orthorhombic LaCrO3 was studied in LAK (remark: not the ground state), where its magnetic moment per atom equals 0.6 μ_B/atom.
Within PBEsol, orthorhombic CaMnO3 [Cmcm] is found to have a magnetic moment per atom of 0.6 μ_B/atom.
orthorhombic Fe3C2 [Cmcm] was studied in LDA, where its magnetic moment per atom equals 0.7 μ_B/atom.
NaMnPO5 [P-1] (+3% shear strain between [001] and [010]) was studied in r2SCAN, where its magnetic moment per atom equals 0.0 μ_B/atom.
Within SOGGA, Sc2V2O7 [C2/m] (spins ferromagnetic) is found to have a magnetic moment per atom of 0.2 μ_B/atom.
Within r2SCAN, SrMnIn3 [Pm-3m] is found to have a magnetic moment per atom of 0.0 μ_B/atom.
Within WC, Mg2V3O8 [C2/m] is found to have a magnetic moment per atom of 0.1 μ_B/atom.
tetragonal GdMn2Si2 [I4/mmm] was studied in PBEsol+SOC, where its magnetic moment per atom equals 2.1 μ_B/atom. As measured, it has a saturation moment per atom of 0.874 μB (ThCr2Si2 type, powder, 4.2 K, at 20 kOe, Faraday method).
Within PBEsol, triclinic C4H24Cl2N8NiO8Te4 [P-1] is found to have a magnetic moment per atom of 0.0 μ_B/atom.
orthorhombic Rh3Ni5 [Cmmm] was studied in BLYP, where its magnetic moment per atom equals 0.6 μ_B/atom.
Within PBEsol, cubic CsFeO2 (remark: not the ground state) is found to have a magnetic moment per atom of 0.7 μ_B/atom.
monoclinic VFePdNi [P2/m] was studied in WC, where its magnetic moment per atom equals 0.6 μ_B/atom.
trigonal CoAu2NiIn [P3m1] (in the CoAu2AgIn lattice) was studied in r2SCAN, where its magnetic moment per atom equals 0.5 μ_B/atom.
Within r2SCAN, orthorhombic ZrCo5NiGe6 [Cmm2] (-2% biaxial strain parallel to (010)) is found to have a magnetic moment per atom of 0.1 μ_B/atom.
Within AM05+SOC, hexagonal Mn3GeN2 [P63/mmc] is found to have a magnetic moment per atom of 1.6 μ_B/atom.
RbFeF6 [R-3m] (spins up-up-down) was studied in WC, where its magnetic moment per atom equals 0.1 μ_B/atom.
tetragonal MnRh2Al [P4/mmm] was studied in LDA, where its magnetic moment per atom equals 1.0 μ_B/atom.
trigonal Ru3Co4Sn2 [P-3m1] was studied in r2SCAN (remark: not the ground state), where its magnetic moment per atom equals 0.7 μ_B/atom.
cubic MgCr5Te8 [F-43m] was studied in WC, where its magnetic moment per atom equals 1.1 μ_B/atom.
Within PBEsol, Ru3Co2 [I4/mmm] (-2.4% uniaxial strain along [001]) (remark: doubtful) is found to have a magnetic moment per atom of 0.5 μ_B/atom.
FeGe4S2Te3 [Cm] was studied in PBEsol, where its magnetic moment per atom equals 0.3 μ_B/atom.
hexagonal Sr3MnN3 [P63/m] (+1% biaxial strain parallel to (0001)) was studied in PBEsol, where its magnetic moment per atom equals 0.2 μ_B/atom.
Within LDA, rock-salt CrC is found to have a magnetic moment per atom of 0.3 μ_B/atom.
hexagonal VPt3 [P63/mmc] ((0001)-layered antiferromagnetic order) was studied in PBEsol, where its magnetic moment per atom equals 0.0 μ_B/atom. Experimentally, VPt3 (Pm-3m) has a saturation moment per atom of 0.025 μB (4.2 K, high-field magnetization to 150 kOe).